Simulation summary

We ran DFT-r2SCAN on AgHg2GaF6 (P-1) and found that its volume is 14.6 Å^3/atom.

As measured, Li2MgSiO4 (P21/c) has a volume of 10.51 Å³/atom (diffraction). We ran DFT-PBEsol on Li2MgSiO4 (I-42m) and found that its volume is 10.1 Å^3/atom.

As measured, Sb2O3 (Fd-3m) has a volume of 17.17 Å³/atom (diffraction). When Sb2O3 (Pnnm, No. 58) is calculated with r2SCAN+rVV10, the volume is 17.4 Å^3/atom.

When MgMn3Co3P4 (P-6m2) is calculated with DFT-PBE, the volume is 11.8 Å^3/atom.